{"compound": "Na2Au", "space_group": "No. 140", "method": "r2SCAN", "elastic constant (C11) [GPa]": 34.6, "elastic constant (C12) [GPa]": 21.7, "elastic constant (C13) [GPa]": 18.2, "elastic constant (C33) [GPa]": 60.7, "elastic constant (C44) [GPa]": 11.9, "elastic constant (C66) [GPa]": 16.7}
{"compound": "YMgNi17", "space_group": "R3m", "method": "r2SCAN", "plasma frequency [eV]": 3.38, "rms Fermi velocity [×10⁵ m/s]": 2.36, "resistivity times mean free path [×10⁻¹⁶ Ω m²]": 14.0, "lowest plasma frequency [eV]": 3.31, "highest plasma frequency [eV]": 3.50, "resistivity times mean free path along best axis [×10⁻¹⁶ Ω m²]": 12.5}
{"compound": "Cs4SeF2", "space_group": "No. 63", "method": "r2SCAN+rVV10", "distance to the next valence band [eV]": 0.00}
{"compound": "C4H8CdF4MoN2O4", "space_group": "No. 154", "measured": "volume = 10.88 Å³/atom (153 K, diffraction)", "method": "r2SCAN+rVV10", "volume [Å³ per atom]": 10.4}